{"compound": "Fe4ZnB4", "space_group": "P-4m2, #115", "method": "r²SCAN", "largest atomic magnetic moment [μ_B]": 2.21, "magnetisation μ0M [T]": 1.20, "spin polarization ratio at the Fermi energy (absolute value) [%]": 20, "magnetic energy difference ΔE = E_other − EFM (lowest-energy other order) [meV per magnetic atom]": 6}
{"compound": "Hg3WF6", "space_group": "P-31m", "method": "rev-vdW-DF2", "largest atomic magnetic moment [μ_B]": 0.14, "magnetisation μ0M [T]": 0.02, "spin polarization ratio at the Fermi energy (absolute value) [%]": 83, "magnetic energy difference ΔE = E_other − EFM (lowest-energy other order) [meV per magnetic atom]": 10}
{"compound": "wolframite-type NiMoO4", "method": "r²SCAN", "largest atomic magnetic moment [μ_B]": 1.60, "magnetisation μ0M [T]": 0.00, "magnetic energy difference ΔE = E_other − EFM (lowest-energy other order) [meV per magnetic atom]": -21, "experimental value": "NiMoO4 (C2/m): ordered moment = 1.62 μB (for Ni, 1.5 K, neutron powder diffraction)"}
{"compound": "ThMn4As4", "space_group": "P2/m", "method": "r²SCAN", "largest atomic magnetic moment [μ_B]": 4.04, "magnetisation μ0M [T]": 0.00, "magnetic energy difference ΔE = E_other − EFM (lowest-energy other order) [meV per magnetic atom]": -264}
{"compound": "layered LiTiO2", "space_group": "R-3m", "method": "r²SCAN", "remark": "the magnetic order is undecided", "largest atomic magnetic moment [μ_B]": 0.65, "magnetisation μ0M [T]": 0.00, "spin polarization ratio at the Fermi energy (absolute value) [%]": 0.0, "magnetic energy difference ΔE = E_other − EFM (lowest-energy other order) [meV per magnetic atom]": -4}
{"compound": "LiYb2Pt2", "space_group": "Immm, #71", "method": "r²SCAN", "remark": "the magnetic order is undecided", "largest atomic magnetic moment [μ_B]": 0.20, "magnetisation μ0M [T]": 0.04, "spin polarization ratio at the Fermi energy (absolute value) [%]": 77, "magnetic energy difference ΔE = E_other − EFM (lowest-energy other order) [meV per magnetic atom]": -2}
{"compound": "MoCoP", "space_group": "P4/nmm, #129", "method": "r²SCAN", "largest atomic magnetic moment [μ_B]": 0.51, "magnetisation μ0M [T]": 0.01, "spin polarization ratio at the Fermi energy (absolute value) [%]": 39}
{"compound": "InHfS2", "space_group": "P63/mmc", "method": "r²SCAN", "remark": "the magnetic order is undecided", "largest atomic magnetic moment [μ_B]": 0.18, "magnetisation μ0M [T]": 0.00, "spin polarization ratio at the Fermi energy (absolute value) [%]": 0.0, "magnetic energy difference ΔE = E_other − EFM (lowest-energy other order) [meV per magnetic atom]": -1}
{"compound": "Rb8Ag2PbBi5", "space_group": "P1, #1", "method": "r2SCAN+rVV10", "largest atomic magnetic moment [μ_B]": 0.12, "magnetisation μ0M [T]": 0.01, "spin polarization ratio at the Fermi energy (absolute value) [%]": 70, "magnetic energy difference ΔE = E_other − EFM (lowest-energy other order) [meV per magnetic atom]": 10.9}
{"compound": "CaGe3Sb3Te", "space_group": "P4/mmm", "method": "r²SCAN", "remark": "the magnetic order is undecided", "largest atomic magnetic moment [μ_B]": 0.08, "magnetisation μ0M [T]": 0.02, "spin polarization ratio at the Fermi energy (absolute value) [%]": 3, "magnetic energy difference ΔE = E_other − EFM (lowest-energy other order) [meV per magnetic atom]": 1}
{"compound": "NiRhH2", "space_group": "P4/nmm", "method": "r²SCAN", "largest atomic magnetic moment [μ_B]": 0.35, "magnetisation μ0M [T]": 0.23, "spin polarization ratio at the Fermi energy (absolute value) [%]": 57, "magnetic energy difference ΔE = E_other − EFM (lowest-energy other order) [meV per magnetic atom]": 5}
{"compound": "Li2Ni2MnO5", "space_group": "C2/m, #12", "method": "r2SCAN+U", "largest atomic magnetic moment [μ_B]": 2.74, "magnetisation μ0M [T]": 0.00, "magnetic energy difference ΔE = E_other − EFM (lowest-energy other order) [meV per magnetic atom]": -43}
{"compound": "UFeB2", "space_group": "Pnma", "method": "r²SCAN", "largest atomic magnetic moment [μ_B]": 1.53, "magnetisation μ0M [T]": 0.38, "spin polarization ratio at the Fermi energy (absolute value) [%]": 46}
{"compound": "Rb3IrO4", "space_group": "I4/mmm", "method": "r²SCAN", "remark": "the magnetic order is undecided", "largest atomic magnetic moment [μ_B]": 0.66}
{"compound": "Sc2Mg", "space_group": "I4/mmm", "method": "r²SCAN", "largest atomic magnetic moment [μ_B]": 0.38, "magnetisation μ0M [T]": 0.18, "spin polarization ratio at the Fermi energy (absolute value) [%]": 25, "magnetic energy difference ΔE = E_other − EFM (lowest-energy other order) [meV per magnetic atom]": 17.2}
{"compound": "PuMgRh2", "space_group": "Fm-3m", "method": "r²SCAN", "largest atomic magnetic moment [μ_B]": 4.46, "spin polarization ratio at the Fermi energy (absolute value) [%]": 44}